Calculated properties

Pt5PbGe (space group P4/mmm) was studied in r2SCAN, where its volume equals 17 Å³ per atom.
Within r2SCAN+D4, HgTeF6 (space group #146) is found to have a volume of 15 Å³ per atom.
Ca2BrF2 (space group P4mm) was studied in optB86b-vdW, where its volume equals 20 Å³ per atom.
Within r2SCAN+rVV10, PdTlPS4 (space group #140) is found to have a volume of 27 Å³ per atom.
LiCuSn (space group P63/mmc) was studied in PBEsol, where its volume equals 16 Å³ per atom.
Within r2SCAN, ZnMgCaN2 (space group #164) is found to have a volume of 13 Å³ per atom.
Within r2SCAN, pyrochlore La2Ti2O7 (space group Fd-3m) is found to have a volume of 13 Å³ per atom. In the lab, La2Ti2O7 (P21) shows a volume of 12.65 Å³/atom (diffraction).
Within r2SCAN, HgLi2O2 (space group #139) is found to have a volume of 12 Å³ per atom.
GaHgAgTe3 (space group #9) was studied in HSE06+D3, where its volume equals 31 Å³ per atom.
Within r2SCAN+rVV10, ICl (space group Cmcm) is found to have a volume of 34 Å³ per atom. As measured, ICl (P21/c) has a volume of 35.72 Å³/atom (diffraction).
NH4Cl3 (space group #129) was studied in optB86b-vdW, where its volume equals 17 Å³ per atom.
Within r2SCAN+rVV10, Rh2CsSb2 (space group #139) is found to have a volume of 27 Å³ per atom.
Within r2SCAN, OsTcHf2 (space group #225) is found to have a volume of 17 Å³ per atom.
LaNaGe (space group #62) was studied in r2SCAN, where its volume equals 27 Å³ per atom.
InTa5Ti2 (space group #123) was studied in PBEsol, where its volume equals 18 Å³ per atom.
Within r2SCAN, bulk Janus 2H-molybdenum sulfide selenide is found to have a volume of 20 Å³ per atom.
L-antimony(III) oxyfluoride (space group #62) was studied in r2SCAN+D4, where its volume equals 16 Å³ per atom. In experiments on it, the volume is 16.62 Å³/atom (diffraction).
Within r2SCAN, Li2Sb (space group P-62c) is found to have a volume of 20 Å³ per atom. Measurements on Li2Sb (P-62c) find a volume of 19.83 Å³/atom (diffraction).
ZnLa2 (space group #139) was studied in PBEsol, where its volume equals 28 Å³ per atom.
SnCaP2Se6 (space group #4) was studied in r2SCAN, where its volume equals 26 Å³ per atom.
Ge7SiAs8Se8 (space group #43) was studied in r2SCAN+rVV10, where its volume equals 26 Å³ per atom.
Within r2SCAN+rVV10, rock-salt mercury selenide (space group #225) is found to have a volume of 23 Å³ per atom. Experimentally, HgSe (F-43m) has a volume of 28.15 Å³/atom (diffraction).
AuCaAsO4 (space group #63) was studied in r2SCAN, where its volume equals 14 Å³ per atom.
Cs3P11 (space group #155) was studied in r2SCAN, where its volume equals 34 Å³ per atom.
ordered Sc0.5Al0.5N (space group #160) was studied in r2SCAN+rVV10, where its volume equals 12 Å³ per atom.
ScCsO2 (space group #33) was studied in r2SCAN+rVV10, where its volume equals 21 Å³ per atom.
SnS (space group R3) was studied in r2SCAN, where its volume equals 28 Å³ per atom. In experiments on SnS (Pnma), the volume is 24.31 Å³/atom (diffraction).
MgSc2Se4 (space group Cmmm) was studied in HSE06+D3, where its volume equals 22 Å³ per atom.
Within r2SCAN+rVV10, SrGeF4 (space group P4/nmm) is found to have a volume of 14 Å³ per atom.
Pd2SbPo (space group #187) was studied in r2SCAN, where its volume equals 22 Å³ per atom.
Within r2SCAN, PtZnTeO6 (space group #150) is found to have a volume of 11 Å³ per atom.
Within r2SCAN+rVV10, Te2SO7 (space group #31) is found to have a volume of 14 Å³ per atom. As measured, it has a volume of 14.33 Å³/atom (diffraction).